Formula, Space group, Case, Method, Remark, Result, experiment
BaIr2Ni, "R3m, #160", -, PBEsol, -, bulk modulus 109 GPa, -
LiBaOH, P4/nmm, -, LDA, -, elastic Debye temperature 389.3 K, -
Sr2AlBiO6, "I4/m, #87", -, LDA+U, doubtful, hole mass (harmonic mean over directions) 1.736 m_e, -
NbSnS2Se2, "P-6m2, #187", at 2 GPa, LDA+SOC, -, density of states within about 0.2 eV of the Fermi level 0.549 states/eV per atom, -
BaPtAl3, I4mm, -, PBEsol, without LO-TO splitting, highest zone-center phonon frequency 279 cm-1, -
ScIn2N3, "Imm2, #44", -, r²SCAN, -, volume 15.2 Å³/atom, -
CdZn2SSe2, "Cm, #8", +2% uniaxial strain along [100], rev-vdW-DF2, -, volume 24.3 Å³/atom, -
O3-NaScO2, -, -, LDA, -, volume 11.1 Å³/atom, volume = 11.77 Å³/atom (diffraction)
Y2HfN3, "I4/mmm, #139", -, PBEsol, -, formation energy -1.86 eV/atom, -
HfTiP, "P-62m, #189", -, revTPSS, -, formation energy -1.19 eV/atom, -
HgZn2SeTe2, Imm2, -, PBEsol, -, theoretical band gap 0.33 eV, -
CdPdNiIn, "F-43m, #216", -, LAK, -, formation energy -0.19 eV/atom, -
Y2Hf2RuIr3, "I4mm, #107", -, MACE-MPA-0 (machine-learned potential), -, transverse speed of sound in a polycrystal 1.931 km/s; elastic Debye temperature 243.3 K, -
Ga2Sb, "P6_3/mmc, #194", "+2.4% uniaxial strain along [0001], other dimensions held", HSE06, -, "density of states within about 0.2 eV of the Fermi level 0.312 states/eV per atom; uniaxial stress, positive in tension 2.457 GPa", -
half-Heusler TiIrAs, "F-43m, #216", -, PBEsol, -, elastic constant C44 81.65 GPa; Poisson's ratio (Hill average) 0.341; longitudinal speed of sound in a polycrystal 5.163 km/s; transverse speed of sound in a polycrystal 2.536 km/s; elastic Debye temperature 330.4 K, -
MgBi2F8, C2/m, -, HSE06+D3(BJ), -, hole mass (harmonic mean over directions) 1.719 m_e; shear modulus (Hill average) 26.75 GPa; Young's modulus (Hill average) 71.29 GPa; highest zone-centre vibration of the computed cell 541.4 cm⁻¹; Poisson's ratio (Hill average) 0.333, -